Formula, Symmetry, System, Functional, Remark, Result, experimental value
ordered Si0.25Ge0.75O2, "Immm, orthorhombic", -, PET-OMAD-S (machine-learned potential), -, compression modulus 236 GPa, -
AgTaO3, "R-3c, rhombohedral", -, PET-OMAD-S (machine-learned potential), -, "Hill shear modulus 72.84 GPa; Young's modulus (Voigt–Reuss–Hill average) 194.0 GPa; highest Γ-point phonon frequency of the simulation cell 884.5 cm-1; Voigt-Reuss-Hill Poisson ratio ν_VRH 0.332; speed of sound (longitudinal, polycrystalline) 5.557 km s⁻¹; transverse elastic wave velocity in the polycrystal 2.790 km s⁻¹", -
half-Heusler LiGaSi, -, in the unit cell of LiAlSi, PBEsol, doubtful: the gap is so narrow that the bands may be crossed or inverted, calculated band gap 0.1 eV, -
Na2LiRh3O6, "C2/m, monoclinic", -, PBEsol, -, "theoretical density 6.142 g/cc; mean nearest-neighbour (NN) spacing 2.111 Å; a 5.374 Å; b-axis length 9.302 Å; cell length c 5.267 Å; ∠(a, c) of the conventional cell 110.0 degrees", -
ordered W0.25Mo0.75, "P2/m, monoclinic", -, SevenNet-l3i5 (machine-learned potential), without LO-TO splitting, highest-frequency Γ mode without LO–TO splitting 212 cm-1, -
CaCN2, "C2/m, monoclinic", -, PBEsol, -, atomic volume 14 Å³ per atom, CaCN2 (R-3m): volume 14.54 Å³/atom (diffraction)
AlIn2N2P, "I-4m2, tetragonal", -, LDA, -, electronic density of states near the Fermi level (within about 0.2 eV) 0.083 states/eV per atom, -
CuPt-ordered InGaP2, R3m, -, HSE06@PBE, -, calculated band gap 1.5 eV, "band gap 1.85 eV (CuPt-ordered, 298 K, ordered alloy, smallest gap observed)"
CsCl-type NiGa, -, -, PBE, -, atomic volume 12 Å³ per atom, volume 12.09 Å³/atom (diffraction)
Ga2AlN3, "I-4m2, tetragonal", -, PBEsol, -, transverse elastic wave velocity in the polycrystal 4.581 km s⁻¹; elastic-constant Debye temperature T_D 680.2 K, -
antiperovskite Sc3InN, -, -, r2SCAN, -, atomic volume 18 Å³ per atom, volume 17.60 Å³/atom (diffraction)
W2AgPt, "Pmm2, orthorhombic", in the unit cell of W2IrPt, PBEsol, -, "electronic density of states near the Fermi level (within about 0.2 eV) 0.502 states/eV per atom; average v_F 4.001 10⁵ m/s; direction-averaged Drude plasma frequency 4.352 eV; product of resistivity and electron mean free path, averaged over directions 13.82 10⁻¹⁶ Ω m²", -
B2PN, Cm, -, r2SCAN+rVV10, doubtful: it includes the strain energy of another functional's geometry, ΔE_mix vs. P63mc BN and P63mc BP 548.0 meV/atom, -
NaSrSb, "P-62m, hexagonal", -, rev-vdW-DF2, -, enthalpy of formation -0.9 eV/atom, -
ordered Mg0.5Zn0.5O, "P3m1, trigonal", uniaxial strain ε = +4.5% along [0001], HSE06@PBE, -, calculated minimum direct energy gap 3.438 eV, "Mg0.5Zn0.5O (alloy, P63mc): band gap 4.5 eV (film)"
rock-salt LaTe, Fm-3m, -1.5% biaxial strain in the (111) plane, PBE, without LO-TO splitting, highest-frequency Γ mode without LO–TO splitting 147 cm-1, -
B1 BaS, -, ε_biax = -0.75% in the (111) plane, PBEsol, -, hole effective mass m_h* harmonically averaged over directions 0.542 m0; Hill shear modulus 26.35 GPa; Young's modulus (Voigt–Reuss–Hill average) 66.89 GPa; strain energy E_s 0.898 meV/atom; average in-plane stress (σ_xx + σ_yy)/2 (tensile > 0) -0.548 GPa, -
TiTaNbAl5, "P4/mmm, tetragonal", -, r2SCAN+SOC, -, electronic density of states near the Fermi level (within about 0.2 eV) 0.322 states/eV per atom, -
MgCd2Te3, I-4m2, -, PET-OMAD-S (machine-learned potential), without LO-TO splitting, highest-frequency Γ mode without LO–TO splitting 257 cm-1, -
SbAlN2, "R-3m, rhombohedral", -, LDA, -, atomic volume 11 Å³ per atom, -
Zr2CB, P-3m1, -, PBEsol, -, electronic density of states near the Fermi level (within about 0.2 eV) 0.411 states/eV per atom; average v_F 5.166 10⁵ m/s; Hill shear modulus 113.2 GPa; Young's modulus (Voigt–Reuss–Hill average) 285.7 GPa; c11 318.2 GPa; c12 125.8 GPa, -
IrRh3, Pm-3m, -, PET-OMAD-S (machine-learned potential), -, "Hill shear modulus 196.1 GPa; Young's modulus (Voigt–Reuss–Hill average) 482.3 GPa; highest Γ-point phonon frequency of the simulation cell 222.8 cm-1; ΔE_mix vs. Fm-3m Ir and Fm-3m Rh -7.959 meV/atom; Voigt-Reuss-Hill Poisson ratio ν_VRH 0.230; speed of sound (longitudinal, polycrystalline) 6.051 km s⁻¹", -
Ga2CS, P63/mmc, -, PET-OMat-S (machine-learned potential), -, enthalpy of formation 0.3 eV/atom, -
ordered AlP0.75As0.25, "R3m, rhombohedral", -, PBEsol, -, electron effective mass m* 0.32 m0, -